1. ScMoSnN [P6̄m2]: BEEF-vdW atomic volume 15.8 Å^3/atom
2. In3Ga2P3As2 [Imm2], +2% biaxial strain in the (001) plane: HISS atomic volume 24.5 Å^3/atom
3. Mg₂Pd₃Sb [P3̄m1], -1.2% (0001) biaxial strain: PET-MAD-S 1.6 (machine-learned potential) atomic volume 16.4 Å^3/atom
4. PtSSe [P3m1], at a pressure of 4 GPa: r²SCAN+D3(BJ) atomic volume 17.9 Å^3/atom
5. Ba₂SnMnO₆ [Fm3̄m]: DFT-HSE06 (remark: not the ground state) atomic volume 12.8 Å^3/atom
6. PtPd₂In [P4/mmm]: DFT-PBEsol atomic volume 15.7 Å^3/atom
7. ScPt₇ [Fm3̄m]: MACE-MPA-0 (machine-learned potential) atomic volume 15.9 Å^3/atom
8. Ca3Cd6BiSb2 [C2/m]: DFT-HSE06 atomic volume 25.9 Å^3/atom
9. HfCoCuAl [Pmm2]: WC atomic volume 14.3 Å^3/atom
10. half-Heusler ZrCoSb: vdW-DF2 atomic volume 20.3 Å^3/atom
11. MnCo [P4/mmm]: SOGGA atomic volume 10.0 Å^3/atom
12. SrTiO₃ [P2₁/m]: DFT-r2SCAN atomic volume 16.3 Å^3/atom; vs observed: SrTiO3 (Pm-3m): volume 11.91 Å³/atom (diffraction)
13. Ni2In-type CaH₂, input structure in space group P63/mmc: DFT-r2SCAN atomic volume 11.1 Å^3/atom; vs observed: CaH2 (Pnma): volume 12.23 Å³/atom (293 K, diffraction)
14. Si5GeSn4 [I-4m2]: DFT-HSE06 atomic volume 25.9 Å^3/atom
15. BaCuZnAs₂ [I4̄m2]: DFT-PBEsol atomic volume 20.9 Å^3/atom
16. Rh₂Ni₂Mg₃In [Fmmm], -1.5% (100) biaxial strain: PET-MAD-S 1.6 (machine-learned potential) atomic volume 14.4 Å^3/atom
17. In₅AlP₄As₂ [P3m1]: GFN1-xTB (tight binding) atomic volume 26.7 Å^3/atom
18. Mg₄Zn₂S₄TeSe [Cm]: HSE12 atomic volume 23.7 Å^3/atom
19. M-YTaO₄: rev-vdW-DF2 atomic volume 12.3 Å^3/atom; vs observed: YTaO4 (P2/c): volume 12.21 Å³/atom (diffraction)
20. HfZr2SiO8 [I-42m]: OFR2 atomic volume 10.6 Å^3/atom
21. WVRh₆ [P6̄m2]: DFT-r2SCAN atomic volume 13.7 Å^3/atom
22. MgHgMo₂N₄ [P3̄m1]: DFT-r2SCAN atomic volume 11.7 Å^3/atom
23. trigonal Se, +1.5% (0001) biaxial strain: rev-vdW-DF2 atomic volume 25.8 Å^3/atom; vs observed: unstrained Se (P3221): volume 27.10 Å³/atom (diffraction)
24. hcp Au [P63/mmc]: DFT-r2SCAN atomic volume 17.6 Å^3/atom; vs observed: volume 17.77 Å³/atom (diffraction)
25. Hf₂TaInC [P4/mmm]: SCAN atomic volume 17.3 Å^3/atom
26. ScAg₂Sb [P4/mmm]: PET-OMAD-S (machine-learned potential) atomic volume 19.4 Å^3/atom
27. ordered Mg₀.₇₅Zn₀.₂₅O [Pmmm], at a pressure of 4 GPa: DFT-PBEsol atomic volume 9.2 Å^3/atom
28. PbAl₄Sb₄S [R3m]: HISS atomic volume 30.2 Å^3/atom
29. Ni₂CuAl₃ [Cmmm]: HSE12s atomic volume 12.1 Å^3/atom
30. GaAl₂Sb₃ [I4̄m2]: DFT-r2SCAN atomic volume 29.3 Å^3/atom
31. Mo₅Si [Cmmm]: PET-OMat-S (machine-learned potential) atomic volume 15.2 Å^3/atom
32. LaPdGa₂Al₄ [P4/mmm]: DFT-r2SCAN atomic volume 18.9 Å^3/atom